Formula	Space group	Case	Method	Remark	Result	experiment
Zn₃Ta₂O₈	No. 15	gap: G0W0, wavelength: 589, thickness: 500	an independent-particle absorption spectrum (r2SCAN, shifted to G0W0's gap)	-	calculated absorption onset offset E_onset − Eg 0.21 eV; refractive index at 589 nm 1.98; Δn at 589 nm 0.026	-
Hf₃Se₂	No. 139	-	Eliashberg theory (on r2SCAN's linear response, with PBEsol's spin-orbit correction)	-	Sommerfeld coefficient γ (r2SCAN, SOC-corrected where applicable) 4.42 mJ/(mol K²); anisotropic Eliashberg Tc (r2SCAN, with any spin-orbit correction) 0.0 K; λep (r2SCAN, with any SOC correction) 0.28; Tc (iso. Eliashberg, r2SCAN, incl. any SOC correction) 0.0 K; λep⟨(ħω)²⟩ 49.8 meV²; Allen-Dynes logarithmic average frequency ωln (r2SCAN, any SOC correction included) 11.2 meV	-
(0001)-oriented In₃Te₂Se₂ surface	No. 166	-	r2SCAN+rVV10	-	E_surf 0.15 J m-2	-
(101)-oriented In₂TiO₅ surface	No. 62	-	DFT (r2SCAN)	-	valence band maximum below the vacuum level 6.64 eV	-
Ca₂LaAgF₈	No. 139	-	DFT (r2SCAN)	-	lattice thermal conductivity along the a axis at 300 K from the Boltzmann transport equation with r2SCAN 2.90 W/m·K; BTE-calculated b-direction phonon thermal conductivity κph at 300 K in r2SCAN 2.90 W/m·K; r2SCAN BTE lattice thermal conductivity along c at 300 K 2.72 W/m·K; Λ at κ_cum/κL = 0.5 (r2SCAN phonon BTE, 300 K) 17.6 nm; Tr(κL)/3 of the isotopically pure material at 300 K (BTE, r2SCAN functional) 2.84 W/m·K; proportion of heat-carrying phonon scattering due to four-phonon interactions in an r2SCAN BTE calculation at 300 K 10.7 %	-
(100)-oriented CaRhBi surface	No. 62	-	r2SCAN+rVV10	-	work function Φ 4.10 eV	-
CsNdHgSe₃	No. 63	-	r2SCAN+rVV10	4f levels left out	calculated band-gap energy 1.74 eV	-
CdSe	No. 180	-	HSE06+D3	-	atomic volume 24.5 A^3/atom	CdSe (P63mc): volume 28.05 Å³/atom (diffraction)
Rb₂Li₂GeO₄	No. 2	-	r2SCAN+rVV10	-	density 4.04 g/cm3; energy above the convex hull of competing phases -30 meV/atom; atomization energy per atom 4.29 eV/atom	-
SnSiTe₃	No. 162	-	r2SCAN+rVV10	-	bulk modulus 26 GPa	-
(11-23)-oriented W₅N₆ surface	No. 193	-	DFT (r2SCAN)	-	E_surf 2.74 J m-2	-
SnNb2O6	C2/c	-	DFT (r2SCAN)	-	lattice thermal conductivity along the a axis at 300 K from the Boltzmann transport equation with r2SCAN 2.16 W/m·K; BTE-calculated b-direction phonon thermal conductivity κph at 300 K in r2SCAN 2.34 W/m·K; r2SCAN BTE lattice thermal conductivity along c at 300 K 2.86 W/m·K; Λ at κ_cum/κL = 0.5 (r2SCAN phonon BTE, 300 K) 12.1 nm; Tr(κL)/3 of the isotopically pure material at 300 K (BTE, r2SCAN functional) 2.46 W/m·K; proportion of heat-carrying phonon scattering due to four-phonon interactions in an r2SCAN BTE calculation at 300 K 16.0 %	-
ZrSnO4	Cmmm	-	DD-RSH-CAM with spin-orbit coupling	-	calculated band-gap energy 5.15 eV	-
Mo2TeSe3	P3m1	-	r2SCAN+rVV10	-	bulk modulus 48 GPa	-
CaMg₅O₆	No. 12	temperature: 300, mass of: Ca, mass: 112.4	Boltzmann equation in r2SCAN, with Ca's mass set to 112.4	-	average lattice thermal conductivity at 300 K (BTE, r2SCAN) with the atomic mass of one element changed 9.58 W/m·K; r2SCAN Boltzmann-transport lattice thermal conductivity κl along the best-conducting direction at 300 K after mass substitution on one element 10.31 W/m·K; minimum over directions of the lattice thermal conductivity κl at 300 K from r2SCAN Boltzmann transport with mass substitution on one element 8.81 W/m·K; lattice thermal conductivity anisotropy κ_max/κ_min at 300 K with one element's mass changed (BTE, r2SCAN) 1.17; orientationally averaged lattice thermal conductivity κl at 300 K with monoisotopic elements and mass substitution on one species (Peierls–Boltzmann equation, r2SCAN) 9.83 W/m·K; average phonon linewidth-to-frequency ratio at 300 K from the r2SCAN Boltzmann transport equation with the mass of one element modified 1.43 %	-
(001)-oriented NbIBr₂Cl surface	No. 12	-	r2SCAN+rVV10	-	valence band maximum below the vacuum level 6.49 eV	-
In7AlP8	F-43m	-	an independent-particle absorption spectrum (r2SCAN+rVV10, shifted to HSE06's gap)	-	absorption onset (α = 1 μm⁻¹) 1.73 eV; long-wavelength birefringence in the independent-particle approximation 0.000; spread of the absorption onset energy E_onset between polarisations 0.00 eV; independent-particle refractive index in the long-wavelength limit 2.97; ion-clamped dielectric constant within the independent-particle approximation (IPA) 8.83; photovoltaic efficiency limit for an absorber thickness of 50 nm 10.5 %	-
(11-20)-oriented Bi₆ZrO₁₂ surface	No. 148	-	r2SCAN+rVV10	-	E_surf 0.31 J m-2	-
NdZnGa3	I-4m2	(103) surface	DFT (r2SCAN)	-	E_surf 0.86 J m-2	-
CaLaCrVO₆	No. 7	-	r2SCAN+U, with HSE06's ε∞	-	frequency of the highest optical mode at the Γ point (LO–TO splitting included) 769 cm⁻¹; birefringence Δn at zero frequency 0.634	-
Zr₂ZnAl₃	No. 194	-	r2SCAN+rVV10	the magnetic order is undecided	highest magnetic moment on any atom 0.15 μB; saturation magnetisation μ_0M_s 0.05 T; magnitude of the spin polarization at the Fermi level 11 %; energy by which FM order is favored over the best competing order 0.0 meV per magnetic atom	-
ScTi₂N₂	No. 71	-	DFT (r2SCAN)	-	ρph(300 K) along the best-conducting direction (r2SCAN) 23.22 uOhm cm	-
AgHg₂AlS₄	No. 82	temperature: 300	DFT-PBEsol	-	largest eigenvalue of the κl tensor at 300 K (Peierls–Boltzmann equation, DFT-PBEsol) 0.69 W/m·K; average κL at 300 K without isotope scattering (PBEsol, phonon BTE) 0.65 W/m·K; τ_4ph⁻¹/τ_tot⁻¹ of heat-carrying modes (300 K, BTE, PBEsol) 34.3 %; phonon mean free path at 50% cumulative lattice thermal conductivity at 300 K (BTE, PBEsol) 33.4 nm; a-axis lattice thermal conductivity at 300 K (BTE, PBEsol) 0.69 W/m·K; b-axis lattice thermal conductivity κ_lat at 300 K (PBEsol, phonon BTE) 0.69 W/m·K	-
Gd₂Ni₂O₅	No. 15	-	hybrid DFT (HSE06)	-	calculated smallest direct band-gap energy Eg,dir 3.65 eV; calculated band gap with SOC 3.57 eV	-